Calculated properties

Calculations on thallium vanadium oxide (TlV4O10) [C2/m] with r²SCAN (remark: the magnetic order is undecided) yield a largest atomic moment of 0.24 μB, a magnetisation of 0.00 T, a size of the spin polarisation at Fermi level of 0.0 % and a lead of parallel spins over the best other order of -2 meV per magnetic atom.
Calculations on KCo2F6 [Cm] with r2SCAN+U yield a largest atomic moment of 3.12 μB, a magnetisation of 0.08 T and a lead of parallel spins over the best other order of -42 meV per magnetic atom.
With r2SCAN+U, we obtain for Mo7O(P2O7)6 [Amm2] (remark: the magnetic order is undecided) a largest atomic moment of 1.67 μB and a magnetisation of 0.19 T.
With GGA-PBE, we obtain for NpAsTe [P4/nmm] a largest atomic moment of 3.50 μB, a magnetisation of 0.00 T, a size of the spin polarisation at Fermi level of 0.0 % and a lead of parallel spins over the best other order of -3 meV per magnetic atom.
With r²SCAN, we obtain for rubidium copper oxide (Rb2CuO2) [I4/mmm] (remark: the magnetic order is undecided) a largest atomic moment of 0.41 μB and a magnetisation of 0.00 T.
Calculations on intermetallic LaMnNi4 [P6/mmm] with GGA-PBE yield a largest atomic moment of 3.21 μB, a magnetisation of 0.00 T, a size of the spin polarisation at Fermi level of 0.0 % and a lead of parallel spins over the best other order of -24 meV per magnetic atom.
Calculations on potassium copper nickel fluoride (KCuNiF6) [R-3m] with r2SCAN+U yield a largest atomic moment of 1.59 μB and a magnetisation of 0.00 T.
With r2SCAN+rVV10, we obtain for Li6PdI8 [Fm-3m] a largest atomic moment of 0.96 μB, a magnetisation of 0.00 T and a lead of parallel spins over the best other order of -48 meV per magnetic atom.
When Fe2O(PO4) (Pnma) is measured, the ordered moment is 4.22 μB (for Fe, the larger of two iron sites, at 12.1 K). Calculations on beta-Fe2O(PO4) with r2SCAN+U yield a largest atomic moment of 3.79 μB, a magnetisation of 0.00 T and a lead of parallel spins over the best other order of -57.6 meV per magnetic atom.
Calculations on lithium europium germanide (LiEu2Ge3) [C2/m] with r²SCAN yield a largest atomic moment of 6.81 μB, a magnetisation of 0.00 T, a size of the spin polarisation at Fermi level of 0.0 % and a lead of parallel spins over the best other order of -9 meV per magnetic atom.
With r2SCAN+U+rVV10, we obtain for TlMnO(OH)3 [P1] (remark: the magnetic order is undecided) a largest atomic moment of 2.62 μB, a magnetisation of 0.36 T and a lead of parallel spins over the best other order of -0.2 meV per magnetic atom.
Calculations on lithium scandium chromium fluoride (LiScCrF6) [P2/c] with r2SCAN+rVV10 yield a largest atomic moment of 3.02 μB, a magnetisation of 0.00 T and a lead of parallel spins over the best other order of -85.3 meV per magnetic atom.
With r2SCAN+U, we obtain for manganese palladium fluoride (MnPd2F6) [P42/mnm] a largest atomic moment of 4.19 μB, a magnetisation of 0.00 T and a lead of parallel spins over the best other order of -92.6 meV per magnetic atom.
Calculations on lithium cobalt iron oxide (Li2CoFe3O6) [C2] with r2SCAN+U yield a largest atomic moment of 3.96 μB, a magnetisation of 0.00 T and a lead of parallel spins over the best other order of -35 meV per magnetic atom.
With r2SCAN+U, we obtain for lead cobalt fluoride (PbCoF6) [R-3] a largest atomic moment of 2.64 μB, a magnetisation of 0.00 T and a lead of parallel spins over the best other order of -2 meV per magnetic atom.
Calculations on LiMgTiOsO6 [R3] with r²SCAN yield a largest atomic moment of 1.26 μB, a magnetisation of 0.00 T and a lead of parallel spins over the best other order of -66.6 meV per magnetic atom.
Calculations on cesium cobalt fluoride (CsCo2F7) [P4/mmm] with r2SCAN+U yield a largest atomic moment of 3.08 μB, a magnetisation of 0.00 T and a lead of parallel spins over the best other order of -124 meV per magnetic atom.
With r²SCAN, we obtain for neodymium technetium silicide (NdTc2Si2) [I4/mmm] (remark: 4f moments left out; the magnetic order is undecided) a largest atomic moment of 0.52 μB, a magnetisation of 0.16 T, a size of the spin polarisation at Fermi level of 7 % and a lead of parallel spins over the best other order of 4.5 meV per magnetic atom.
With r2SCAN+U, we obtain for nickel chromium oxide (NiCrO3) [R3c] a largest atomic moment of 2.23 μB, a magnetisation of 0.99 T, a size of the spin polarisation at Fermi level of 100 % and a lead of parallel spins over the best other order of 43 meV per magnetic atom.
Calculations on Cs2FeSbS4 [C2] with r2SCAN+rVV10 yield a largest atomic moment of 3.31 μB, a magnetisation of 0.00 T and a lead of parallel spins over the best other order of -560 meV per magnetic atom.
With r2SCAN+rVV10, we obtain for K2CoBr4 [P21/m] a largest atomic moment of 2.48 μB, a magnetisation of 0.00 T and a lead of parallel spins over the best other order of -1 meV per magnetic atom.
With r2SCAN+rVV10, we obtain for FeIn2O4(OH) [P3m1] a largest atomic moment of 3.67 μB, a magnetisation of 0.00 T and a lead of parallel spins over the best other order of -277 meV per magnetic atom.
With HSE, we obtain for Mn2SeS [Pmc21] a largest atomic moment of 4.33 μB, a magnetisation of 0.00 T and a lead of parallel spins over the best other order of -96 meV per magnetic atom.
Calculations on Na5Mg2Mn5O14 [Cmcm] with r2SCAN+rVV10 (remark: the magnetic order is undecided) yield a largest atomic moment of 3.26 μB, a magnetisation of 0.00 T and a lead of parallel spins over the best other order of -1 meV per magnetic atom.